DFT results

With r2SCAN meta-GGA, we obtain for Ce$_2$Ni$_{21}$B$_6$ in #225 a volume of 10 Å3/atom. In experiments on it, the volume is 10.50 Å³/atom (diffraction).

Calculations on Sc2CuAu in P4/mmm with r²SCAN+rVV10 yield a volume of 18 Å3/atom.

With r2SCAN meta-GGA, we obtain for PdAu$_2$Ga$_3$ in #11 a volume of 17 Å3/atom.

With r2SCAN meta-GGA, we obtain for LiMgTa$_2$N$_4$ in #119 a volume of 10 Å3/atom.

With r2SCAN meta-GGA, we obtain for CaV4O6 in Cmcm a volume of 10 Å3/atom.

With r2SCAN meta-GGA, we obtain for Ca$_2$Sc$_2$O$_5$ in #12 a volume of 13 Å3/atom.

With r²SCAN+rVV10, we obtain for OsSbTe in #14 a volume of 22 Å3/atom.

With r2SCAN meta-GGA, we obtain for Ti8C4O3 in R-3m a volume of 11 Å3/atom.

Calculations on SrNi7Al16O32 in C2 with r²SCAN+U yield a volume of 10 Å3/atom.

Calculations on EuGd$_2$BeO$_5$ in #62 with r2SCAN meta-GGA yield a volume of 12 Å3/atom. Measurements on EuGd2BeO5 (P21/c) find a volume of 12.01 Å³/atom (diffraction).

With r²SCAN+U, we obtain for Cs3Cu4Mn(SO4)8 in P1 a volume of 15 Å3/atom.

Calculations on Zr$_4$ZnC$_2$ in #63 with r2SCAN meta-GGA yield a volume of 16 Å3/atom.

Calculations on CaAl$_2$Ge$_2$ in #164 with r2SCAN meta-GGA yield a volume of 22 Å3/atom. In the lab, CaAl2Ge2 (P-3m1) shows a volume of 21.68 Å³/atom (293 K, diffraction).

With r2SCAN meta-GGA, we obtain for CuBe$_2$GaTe$_4$ in #82 a volume of 25 Å3/atom.

Calculations on KGdSiS$_4$ in #11 with r2SCAN meta-GGA yield a volume of 25 Å3/atom.

Calculations on SnGe4O9 in P321 with HSE06 hybrid DFT yield a volume of 13 Å3/atom.